When AgSbPCl (space group Amm2) (at 3 GPa) is calculated with DFT-LDA, the cell volume per atom is 19.8 Å³/atom. When ZrTiN2 (space group C2/m) is calculated with DFT-LDA (remark: doubtful: it includes the strain energy of another functional's geometry), the heat of formation is -2.10 eV/atom. We ran GGA-PBEsol on Zn2TiSnO6 (space group R3) and found that its cell volume per atom is 10.7 Å³/atom. When CoSe (space group P6₃/mmc) (with the lattice vectors of TiSe) is calculated with r²SCAN, the DOS near EF (about ±0.2 eV) is 1.042 states/eV per atom, the average vF is 2.200 10⁵ m/s, the spin polarization around the Fermi energy is -54.78 % and the maximum site-projected spin moment is 2.267 Bohr magnetons. We ran r²SCAN on SnPI (space group Cm) (+3.38% [010]/[001] shear strain) and found that its strain energy per atom is 1.766 meV atom⁻¹ and its shear stress is 0.521 GPa. As measured, unstrained GeO2 (rutile, P42/mnm) has a highest zone-centre phonon of 870 cm⁻¹ (single crystal, nonpolarized backscattering Raman). When rutile GeO2 (space group P42/mnm) (+1% biaxial strain in the (001) plane) is calculated with PBE+D3(BJ)-ATM (remark: without LO-TO splitting), the highest optical phonon frequency at Γ is 788 cm^-1. In the lab, MgZn2O3 (alloy, P63mc) shows a band gap of 3.99 eV (film, optical transmission). When MgZn₂O₃ (space group P3m1) is calculated with HSE06@PBE, the computed Eg is 2.87 eV. When YNiC2 (orthorhombic CeNiC2-type, Amm2) is measured, a = 3.573, b = 4.508, c = 6.035 Å (Amm2 setting, powder XRD, on the paper's own axes). When YNiC₂ (space group Amm2) ((001) plane strained biaxially by -1%) is calculated with r²SCAN, the unit cell dimension a is 3.573 Å, the cell parameter along the b axis is 4.445 Å, the unit cell dimension c is 6.028 Å, the ρ_calc is 5.954 g/cm3, the mean NN distance is 1.823 Å and the minimum first-shell distance around Ni is 1.925 Å. When K₂CoI₄ (space group P2₁/m) is calculated with GGA-PBEsol, the minimum first-shell distance around Co is 2.536 Å and the largest Co–ligand distance in the first coordination shell is 2.537 Å. We ran GGA-PBEsol on ordered In₀.₅GaAl₀.₅O₃ (space group R3) and found that its lowest optical-branch frequency at the BZ center (negative for an imaginary mode) is 149.8 cm^-1. When PtCuAl₅ (space group Cm) is calculated with BLYP, the DOS near EF (about ±0.2 eV) is 0.327 states/eV per atom. We ran GGA-PBEsol on Hf2ZrTiO8 (space group P-42m) (+2.4% biaxial strain in the (001) plane, other dimensions held) and found that its strain energy per atom is 19.39 meV atom⁻¹ and its mean in-plane normal stress in the tension-positive convention is 11.96 GPa. We ran WC on an atomically thin sheet of GeSc₂Te₄ and found that its valence band maximum below the vacuum level is 5.25 eV. We ran revPBE+D3 on Na3As-type Rb₃Sb (-4.5% uniaxial deformation along [1-100]) and found that its strain energy per atom is 4.915 meV atom⁻¹ and its uniaxial stress (tension positive) is -0.712 GPa. Experiment gives unstrained Se (P3121) an electronic permittivity of 8 (in the basal plane, 298 K, crystalline). Experiment gives unstrained Se (trigonal, P3121) a refractive index of 2.737 (single crystal, at 1150 nm, in the basal plane, 296 K). We ran PBE+D3(BJ) on trigonal Se (space group P3₂21) ((0001) plane strained biaxially by +1%) (remark: doubtful) and found that its mean high-frequency relative permittivity is 20.18 and its polarization-averaged long-wavelength refractive index is 4.492. We ran GFN1-xTB (tight binding) on Ge₉C (space group R3m) and found that its cell volume per atom is 22.0 Å³/atom. We ran GGA-PBEsol on ScHf₂Nb (space group Pmm2) ((001) plane strained biaxially by -2%) and found that its cell volume per atom is 20.4 Å³/atom. When Mg₃Zn₂CdS₃Se₃ (space group P31m) (-2.4% uniaxial deformation along [0001]) is calculated with GGA-PBEsol, the unit cell dimension a is 7.081 Å, the unit cell dimension c is 6.398 Å, the ρ_calc is 3.880 g/cm3, the mean NN distance is 2.404 Å, the minimum first-shell distance around Se is 2.436 Å and the largest Se–ligand distance in the first coordination shell is 2.620 Å. Measurements on SiO2 (Fd-3m) at ambient pressure find a volume of 15.04 Å³/atom (diffraction). We ran GGA-PBE on high cristobalite (SiO₂) (at 4.5 gigapascals) and found that its cell volume per atom is 16.8 Å³/atom. We ran PET-MAD-S 1.6 (machine-learned potential) on CsTe₂O₆ (space group R-3m) ((11-20) plane strained biaxially by +2%) (remark: doubtful) and found that its strain energy per atom is 9.702 meV atom⁻¹ and its mean in-plane normal stress in the tension-positive convention is 4.729 GPa. When Mn₃CuZn₄ (space group Im-3m) is calculated with GGA-PBE, the unit cell dimension a is 6.008 Å, the ρ_calc is 7.501 g/cm3, the mean NN distance is 2.602 Å, the minimum first-shell distance around Zn is 2.602 Å and the largest Zn–ligand distance in the first coordination shell is 2.602 Å. In experiments on SrS (Fm-3m) at ambient pressure, the volume is 27.26 Å³/atom (diffraction). We ran GGA-PBE on rock-salt SrS (space group Fm-3m) (at 1.5 GPa) and found that its cell volume per atom is 27.0 Å³/atom. We ran GGA-PBEsol on MgCdHgTe3 (space group P3m1) (remark: without LO-TO splitting) and found that its highest optical phonon frequency at Γ is 253 cm^-1. When NaLaTi₂O₆ (space group I-42m) ((001) plane strained biaxially by +1.2%) is calculated with HSE, the computed Eg is 3.49 eV.